DFT results

Task: estimate the hybrid DFT (HSE06) result for RbKCl₂ (P4/mmm) (+1% uniaxial strain along [100]).
Answer: computed smallest direct gap 6.174 eV

Task: estimate the DFT (PBEsol) result for Na₂Li₃F₅ (I4/mmm) (+1.5% biaxial strain in the (001) plane).
Answer: energy relative to the unstrained cell 1.548 meV/atom and mean in-plane stress, positive in tension 1.601 GPa

Task: estimate the MACE-MPA-0 (machine-learned potential) result for Mg₆Sb₃As (R3̄m) (remark: without LO-TO splitting).
Answer: top optical phonon 262 cm-1

Task: estimate the MACE-MPA-0 (machine-learned potential) result for Sc₃BiO₆ (R32) (R3 order with 38% unlike pairs).
Answer: volume 13 Å³/atom

Experiment gives unstrained Na2Ti2Sb2O (I4/mmm) a volume of 20.40 Å³/atom (diffraction).
Q: What does DFT (PBE) give for Na₂Ti₂Sb₂O (I4/mmm) (+1.2% biaxial strain in the (110) plane)?
A: The volume is 21 Å³/atom.

Task: estimate the DFT (PBEsol) result for a 2D sheet of In₂TeSe (+3% biaxial strain in its plane).
Answer: mean distance to the nearest neighbour 2.758 Å, height between the outermost atoms 5.306 Å, shortest distance from Te to its first shell of neighbours 2.833 Å and longest distance from Te to its first shell of neighbours 2.833 Å

Task: estimate the DFT (PBE) result for WMn (P4/mmm).
Answer: density of states within about 0.4 eV of the Fermi level 1.191 states/eV per atom and largest spin moment on one atom 0.794 μB

Q: What does PET-OMAD-S (machine-learned potential) give for TiVCo₂ (Pmm2) (-1.2% biaxial strain in the (001) plane)?
A: The energy relative to the unstrained cell is 3.828 meV/atom and the mean in-plane stress, positive in tension is -4.393 GPa.

Q: What does hybrid DFT (HSE06) give for SrAuBi (P6₃/mmc) (-1% biaxial strain in the (10-10) plane)?
A: The computed band gap is 0.0 eV.

Task: estimate the DFT (PBEsol) result for Pt₃Fe₂Ni (Pmm2).
Answer: density 15.77 g/cm³, mean distance to the nearest neighbour 2.578 Å, lattice constant a 2.680 Å, lattice constant b 3.643 Å, lattice constant c 8.151 Å and mean distance from the Pt site to its 12 nearest neighbours 2.680 Å

Q: What does PBE+D3(BJ) give for Sn₅MgO₆ (P4mm) (at 2 GPa)?
A: The computed smallest direct gap is 1.541 eV.

Q: What does MACE-MPA-0 (machine-learned potential) give for LaTiSi (I4₁md)?
A: The lowest optical phonon at the zone centre (negative if imaginary) is 70.30 cm⁻¹.

Q: What does PET-OMat-S (machine-learned potential) give for BaBSiH (P3m1)?
A: The elastic constant C44 is 68.90 GPa, the Poisson's ratio (Hill average) is 0.140, the longitudinal speed of sound in a polycrystal is 5.387 km/s, the transverse speed of sound in a polycrystal is 3.484 km/s and the elastic Debye temperature is 449.2 K.

Task: estimate the DFT (r2SCAN) result for HfSnS₂Se₂ (P3m1).
Answer: mean electron mass 0.43 m_e

Task: estimate the DFT-LDA result for CaPd₂Si₂ (I4/mmm) (remark: doubtful: it includes the strain energy of another functional's geometry).
Answer: energy of formation -0.8 eV/atom

Q: What does MACE-MPA-0+D3(BJ) (machine-learned potential) give for LaGaTe₃ (P3m1) (remark: doubtful: it relaxed to a cell whose proportions differ from the given one's by over 8%)?
A: The energy of formation is -0.8 eV/atom.

Task: estimate the DFT-LDA result for a 2D sheet of InGaTe₂ (remark: doubtful).
Answer: ionization energy 5.5 eV

Q: What does MACE-MPA-0 (machine-learned potential) give for ZnCo3C (Pm-3m)?
A: The bulk modulus is 202 GPa.

Task: estimate the DFT (PBEsol) result for BiInN₂ (P4/mmm).
Answer: elastic Debye temperature 372.6 K

Task: estimate the DFT (r2SCAN) result for Ge₃Si₃N₈ (Pm) (-0.8% biaxial strain in the (001) plane).
Answer: volume 11 Å³/atom

Task: estimate the DFT (PBEsol) result for BaPbZr₂O₆ (Pmm2).
Answer: lattice constant a 4.166 Å, lattice constant b 8.325 Å, lattice constant c 4.202 Å, density 7.098 g/cm³, mean distance to the nearest neighbour 2.180 Å and shortest distance from Ba to its first shell of neighbours 2.864 Å

Q: What does WC give for V₅B₂Si (I4/mcm) (-2% biaxial strain in the (001) plane)?
A: The density of states within about 0.4 eV of the Fermi level is 0.461 states/eV per atom.

Q: What does PET-OMat-S (machine-learned potential) give for Cd3Hg3SeTe5 (Cm)?
A: The shear modulus (Hill average) is 13.18 GPa and the Young's modulus (Hill average) is 35.09 GPa.

Q: What does MACE-MPA-0+D3(BJ) (machine-learned potential) give for Sb₂S₂Te (I4₁md) (remark: doubtful: it relaxed to a cell whose proportions differ from the given one's by over 8%)?
A: The lowest optical phonon at the zone centre (negative if imaginary) is -37.64 cm⁻¹.

Measurements on Au (Fm-3m) find a volume of 16.96 Å³/atom (diffraction).
Q: What does AM05 give for Au (Im3̄m)?
A: The volume is 17 Å³/atom.

Task: estimate the DFT-LDA result for PbGe₂Se₃ (P3̄m1) (+1.6% biaxial strain in the (0001) plane, other dimensions held).
Answer: energy relative to the unstrained cell 5.202 meV/atom and mean in-plane stress, positive in tension 2.203 GPa

Measurements on NbC (Fm-3m) find a volume of 11.16 Å³/atom (diffraction).
Q: What does revPBE give for rock-salt NbC (Fm3̄m)?
A: The volume is 11 Å³/atom.

Q: What does DFT (PBEsol) give for a 2D sheet of TaSeS (remark: doubtful: it includes the strain energy of another functional's geometry)?
A: The energy of formation is -1.0 eV/atom.

Q: What does rVV10 give for Ge₂InGaTe₅ (P3m1) (at 3 GPa)?
A: The lattice constant a is 4.197 Å, the lattice constant c is 16.34 Å, the density is 6.449 g/cm³, the mean distance to the nearest neighbour is 2.891 Å, the shortest distance from In to its first shell of neighbours is 2.906 Å and the longest distance from In to its first shell of neighbours is 3.114 Å.

Q: What does DFT (PBE) give for WO3 (Pm-3m) (-0.5% uniaxial strain along [110])?
A: The energy relative to the unstrained cell is 0.254 meV/atom and the uniaxial stress, positive in tension is -1.176 GPa.

Q: What does PBE+D3(BJ) give for TiMoS₃Se (P3m1)?
A: The energy of formation is -1.0 eV/atom.

Q: What does PET-OMAD-S (machine-learned potential) give for LaCuOSe (P4/nmm) (+2% biaxial strain in the (001) plane)?
A: The energy relative to the unstrained cell is 6.355 meV/atom and the mean in-plane stress, positive in tension is 2.918 GPa.